Calculated properties

GGA-PBE predicts that trigonal zirconium dibromide (P-3m1, no. 164) has a volume of 28.7 Å^3/atom.

r2SCAN+D4 gives Li2YBiI6 (P21/m) a volume of 36.7 Å^3/atom.

r²SCAN predicts that orthorhombic RuSnTe (Pmn21, no. 31) has a volume of 21.9 Å^3/atom.

HSE predicts that matlockite (lead chlorofluoride) has a volume of 20.7 Å^3/atom. In the lab, it shows a volume of 20.31 Å³/atom (diffraction).

r2SCAN+U predicts that Cs4Fe3F10 (Cmce) has a volume of 18.9 Å^3/atom. Measurements on it find a volume of 19.10 Å³/atom (diffraction).

r²SCAN predicts that orthorhombic RbSiF5 (Pna21, no. 33) has a volume of 14.9 Å^3/atom.

r²SCAN gives cubic Rh3TiH (Pm-3m, no. 221) a volume of 11.6 Å^3/atom.

r²SCAN gives orthorhombic Cu4YGd (Imm2, no. 44) a volume of 17.8 Å^3/atom.

HSE06+D3 predicts that Th2OsI2 (R-3m) has a volume of 31.4 Å^3/atom.

r2SCAN+U+rVV10 gives monoclinic MoPdAgCl6 (C2/m, no. 12) a volume of 23.3 Å^3/atom.

r²SCAN gives MnCo2P (Fm-3m) a volume of 10.9 Å^3/atom.

GGA-PBE gives rhombohedral CdCuF4 (R-3, no. 148) a volume of 16.0 Å^3/atom. Experimentally, CdCuF4 (I4/mcm) has a volume of 12.21 Å³/atom (293 K, diffraction).

r²SCAN gives orthorhombic GaY3O6 (Cmc21, no. 36) a volume of 13.3 Å^3/atom.

r2SCAN+U predicts that monoclinic RuNiOF7 (C2/m, no. 12) has a volume of 13.8 Å^3/atom.

r2SCAN0 predicts that LiBeF3 (C2/c) has a volume of 9.3 Å^3/atom.

r²SCAN predicts that triclinic MgSO3·5H2O (P1, no. 1) has a volume of 8.5 Å^3/atom.